DFT results

At the PBE level, an orthorhombic Ca2InN(001) slab [Cmcm] (7.5 Å film) shows a calculated energy gap of 0.00 eV. In the lab, bulk Ca2InN (Cmcm) shows a band gap of 0 eV (a metal, no gap).

At the PBE0 level, chalcopyrite As2SiZn shows a calculated energy gap of 2.30 eV. Experiment gives it a band gap of 1.7 eV (chalcopyrite, 298 K).

According to r2SCAN+rVV10, a 2D slab of orthorhombic Sb2Se3 [Pnma] (1 layer) has a calculated energy gap of 1.03 eV. As measured, bulk Sb2Se3 (orthorhombic, Pnma) has a band gap of 1.2 eV (0 K, approximate).

At the LDA level, NbMoS2Se2 [Pm] shows a calculated energy gap of 0.00 eV.

According to HSE06@PBE, a cubic S2Sn(001) slab [Fd-3m] (5.2 Å film) has a calculated energy gap of 2.28 eV. In the lab, bulk S2Sn (2H, P-3m1) shows a band gap of 2.2 eV (indirect).

At the PBE+D3(BJ) level, a 2D slab of monoclinic NbSe2SnTe2 [P2/m] (1 layer) shows a calculated energy gap of 0.00 eV.

At the HSEsol level, a sheet of ZnPbO2 shows a calculated energy gap of 2.91 eV.

At the HSE06 level, rhombohedral Al2SeTe [R3m] shows a calculated energy gap of 1.62 eV.